Computed values

Calculations on monoclinic NbTaO5 (Pm, #6) with PBE yield an a of 3.867 Å, a cell length b of 3.880 Å and a unit cell dimension c of 6.839 Å. Calculations on monoclinic PdTa2S6 (C2/m, #12) with PBE+D3(BJ) yield an a of 11.59 Å, a cell length b of 3.245 Å, a unit cell dimension c of 9.840 Å, a crystal density of 6.533 g/cm^3, a ⟨dNN⟩ of 2.400 Å and an angle β between the conventional lattice vectors a and c of 114.8 deg. Experimentally, it has a = 11.787, b = 3.272, c = 9.971 Å (diffraction, on the paper's own axes). With PBEsol, we obtain for TiNbC2 (P4/mmm) an a of 3.097 Å and a unit cell dimension c of 4.372 Å. With r²SCAN, we obtain for the B_Al defect in γ-AlTi (25% B) an a of 2.738 Å, a unit cell dimension c of 3.926 Å, an average distance from the dopant site to its 12 nearest neighbors of 2.751 Å and a ΔV/V (per-atom volumes) of -8.405 %.